{"formula": "monoclinic ordered In₀.₂₅Al₀.₇₅N", "sg": "Pm, #6", "case": "biaxial ε_∥ = +2%, (010) plane", "xc": "PBEsol on HSE06 bands with spin–orbit coupling", "300 K electron mobility averaged over x, y and z [cm2/V·s]": 739.6, "average electron mobility in the strained plane at 300 K [cm2/V·s]": 738.4, "electron mobility perpendicular to the strained plane at 300 K [cm2/V·s]": 742.1, "hole mobility μ_h at 300 K (averaged over directions) [cm2/V·s]": 46.21, "in-plane averaged hole mobility μ_h (strained plane, T = 300 K) [cm2/V·s]": 13.22, "hole mobility μ_⊥ at 300 K (perpendicular to the strain plane) [cm2/V·s]": 112.2}
{"formula": "orthorhombic BeHF", "sg": "I2₁2₁2₁, #24", "case": "biaxial ε_∥ = -1%, (100) plane", "xc": "r²SCANh", "computed E_g [eV]": 7.8}
{"formula": "orthorhombic ZnZr₃", "sg": "Cmcm, #63", "case": "cell parameters taken from MgZr₃", "xc": "DFT-PBEsol", "remark": "doubtful", "λ_e-ph": 1.479, "300 K electron mean free path [nm]": 0.767}
{"formula": "orthorhombic W₂SiC", "sg": "Imm2, #44", "xc": "PET-MAD-S 1.6 (machine-learned potential)", "enthalpy of formation [eV atom⁻¹]": 0.3}
{"formula": "trigonal CdZn₃S₃Te", "sg": "P3m1, #156", "xc": "Stillinger-Weber (force field)", "remark": "without LO-TO splitting", "highest-frequency Γ mode without LO–TO splitting [cm⁻¹]": 442}
{"formula": "V2Ir3In", "sg": "P4/mmm", "xc": "SCAN", "near-Fermi-level density of states (DOS, window half-width ≈ 0.4 eV) [states/eV per atom]": 0.837}
{"formula": "Al2SSe2", "sg": "Cc", "case": "on the lattice of Ga2SSe2", "xc": "DFT (LDA)", "computed E_g [eV]": 2.3}
{"formula": "RbCdPBr3Cl3", "sg": "P1", "xc": "DFT-HSE06", "remark": "doubtful", "conduction-band effective mass [m_0]": 1.69}
{"formula": "tetragonal Cr₂Mn₃Al", "sg": "P4/mmm, #123", "case": "at a pressure of 20 GPa", "xc": "DFT-PBEsol", "computed E_g [eV]": 0.0}
{"formula": "tetragonal Li₂CaTiO₄", "sg": "I4̄2m, #121", "xc": "LDA+U", "m_h* (harmonic average over directions) [m_0]": 2.463, "Hill-averaged shear modulus G_H [GPa]": 35.70, "aggregate Young's modulus Y (VRH) [GPa]": 95.66, "elastic stiffness coefficient c11 [GPa]": 248.6, "elastic stiffness coefficient c12 [GPa]": 55.82}
{"formula": "orthorhombic B₄P₃Sb", "sg": "Amm2, #38", "case": "-0.75% axial strain in the [001] direction", "xc": "DFT-PBEsol", "average volume per atom [A^3/atom]": 13}
{"formula": "rhombohedral NiPt", "sg": "R3̄m, #166", "case": "biaxial ε_∥ = +0.75%, (101̄0) plane", "xc": "DFT-PBEsol", "net magnetic moment μ [μB/atom]": 0.5, "experiment": "unstrained Ni0.5Pt0.5 (alloy, Fm-3m): saturation moment per atom 0.22 μB (average moment per atom)"}
{"formula": "monoclinic La₂Ba₂S₃OCl₂", "sg": "Pm, #6", "xc": "DFT-HSE06", "computed E_g [eV]": 3.3}
{"formula": "cubic Sr₆ZrO₈", "sg": "Fm3̄m, #225", "xc": "rigid-ion Morse (force field)", "average volume per atom [A^3/atom]": 18}
{"formula": "trigonal PtNiCuAl₃", "sg": "P3m1, #156", "case": "+2.4% axial strain in the [11̄00] direction", "xc": "vdW-DF-C09", "computed E_g [eV]": 0.0}
{"formula": "cubic TiAg₃Te₄", "sg": "P4̄3m, #215", "xc": "DFT-r2SCAN", "near-Fermi-level density of states (DOS, window half-width ≈ 0.2 eV) [states/eV per atom]": 0.885}
{"formula": "rhombohedral magnesium metasilicate (MgSiO₃)", "sg": "R32, #155", "case": "at a pressure of 6 GPa", "xc": "DFT-r2SCAN", "relative volume variation [%]": -2.460}
{"formula": "hexagonal NaAlSi", "sg": "P6₃/mmc, #194", "xc": "DFT-r2SCAN", "ρ [g/cm3]": 1.855, "⟨d_NN⟩ [Å]": 2.721, "length of lattice vector a [Å]": 4.176, "lattice parameter c [Å]": 9.253, "average Na-site bond length (12 nearest neighbors) [Å]": 3.341}
{"formula": "hexagonal LiTaSe₂", "sg": "P6̄m2, #187", "xc": "SCAN", "computed minimum direct energy gap [eV]": 1.593}
{"formula": "Ca2Co3Cu", "sg": "R-3m", "case": "on the lattice of Ca2Co3Au", "xc": "DFT-HSE06", "net magnetic moment μ [μB/atom]": 0.8}
{"formula": "rhombohedral Gd₃GaO₆", "sg": "R3, #146", "xc": "DFT-PBEsol", "isotropic aggregate V_P [km s⁻¹]": 5.203, "transverse acoustic velocity v_T in polycrystalline form [km s⁻¹]": 2.614, "elastic Debye temperature θ_D [K]": 367.9}
{"formula": "tetragonal Y₂AuCu", "sg": "P4/mmm, #123", "xc": "PET-MAD-S 1.6 (machine-learned potential)", "enthalpy of formation [eV atom⁻¹]": -0.6}
{"formula": "tetragonal ordered Ta₀.₇₅Nb₀.₂₅W", "sg": "P4/mmm, #123", "xc": "PET-OMAD-S (machine-learned potential)", "average volume per atom [A^3/atom]": 17}
{"formula": "monoclinic Ca₄YScSe₆", "sg": "C2/m, #12", "xc": "r²SCAN+SOC", "average volume per atom [A^3/atom]": 24}